With HSE06@PBE, we obtain for a Ga3AsP2(100) slab [Cmc21] (5.8 Å film) a calculated min. direct gap of 2.137 eV.
With HSE06@PBE, we obtain for a NaBiTe2(11-20) slab [R-3m] (4.5 Å film) a calculated min. direct gap of 2.276 eV.
Calculations on the (010) surface of SnSiO4 [Cmmm] (9.7 Å film) with PBE0@PBE yield a calculated min. direct gap of 3.987 eV.
With DFT (LDA), we obtain for an ordered Sc0.5In0.5N(110) slab [P4/mmm] (9.2 Å film) a calculated min. direct gap of 0.647 eV.
In the lab, bulk Cs2O (R-3m) shows a smallest direct gap of 2.2 eV (powder, 4.2 K, optical absorption). Calculations on an anti-CdCl2-type Cs2O(11-20) slab (4.1 Å film) with DFT (LDA) yield a calculated min. direct gap of 0.852 eV.
With DFT (LDA), we obtain for a NaBiSe2(001) slab [Fd-3m] (15.1 Å film) a calculated min. direct gap of 1.520 eV.
Calculations on ordered In0.2Ga0.2Al0.6As [Imm2] with DFT-PBEsol yield a calculated min. direct gap of 0.878 eV.
Calculations on LaYO3 [P-3m1] with HSE06@PBE yield a calculated min. direct gap of 5.673 eV.
Experiment gives bulk NaNbO3 (Pbcm) a smallest direct gap of 4.45 eV (295 K, spectroscopic ellipsometry). With PBE0@PBE, we obtain for a rhombohedral NaNbO3(11-20) slab [R3c] (8.2 Å film) a calculated min. direct gap of 5.564 eV.
As measured, HfO2 (monoclinic, P21/c) has a smallest direct gap of 5.61 eV (powder, 300 K, diffuse reflectance). With HSE06@PBE, we obtain for tetragonal HfO2 a calculated min. direct gap of 6.435 eV.
With rVV10, we obtain for a Si2GeN4(010) slab [P21/m] (7.5 Å film) a calculated min. direct gap of 0.891 eV.
Experimentally, Si (Fd-3m) has a smallest direct gap of 3.45 eV (low temperature). Calculations on Si with HSE06@PBE yield a calculated min. direct gap of 3.291 eV.